Computed values

| formula | symmetry | system | experimental value | functional | volume [Å³ per atom] |
|---|---|---|---|---|---|
| rhombohedral GeSn10C3 | No. 160 | - | - | rev-vdW-DF2 | 23.4 |
| C5H12Cl2N4OZn | P-1 | at 3 GPa | C5H12Cl2N4OZn (P-1) at ambient pressure: volume = 11.14 Å³/atom (100 K, diffraction) | HSE06+D3(BJ) | 9.0 |
| antiperovskite Sr3SnO | Pm-3m | - | - | PET-MAD-S 1.6 (machine-learned potential) | 27.4 |
| orthorhombic Cu2MoSe4 | No. 39 | - | - | r2SCAN+rVV10 | 22.1 |
| tetragonal Cu5Ni | No. 123 | - | - | PET-OMat-S (machine-learned potential) | 11.6 |
| tetragonal CoRu8 | No. 139 | - | - | DFT-PBEsol | 13.0 |
| tetragonal La2Ni4P3 | No. 119 | - | - | DFT-PBEsol | 15.9 |
| trigonal TlNiAlF6 | No. 149 | under biaxial strain of +3.6% in the (0001) plane | - | MACE-MPA-0 (machine-learned potential) | 16.9 |
| rhombohedral CdPbSSe | No. 160 | - | - | DFT-PBEsol | 23.9 |
| tetragonal MgCu2GeSe4 | No. 121 | - | - | PET-MAD-S 1.6 (machine-learned potential) | 22.7 |
| cubic Sr6In2O | No. 225 | - | - | DFT-r2SCAN | 33.8 |
| monoclinic Zr2Pt2Te3Se5 | No. 6 | - | - | r2SCAN+rVV10 | 25.6 |
| tetragonal Ru4PtGa5 | No. 123 | - | - | WC | 13.7 |
| BaWO3 | Pm-3m | - | - | DFT-r2SCAN | 13.3 |
| cubic VPt3 | No. 221 | - | volume = 14.49 Å³/atom (diffraction) | SevenNet-0 (machine-learned potential) | 15.1 |
| Zr6InSi | P-6m2 | - | - | DFT-r2SCAN | 21.2 |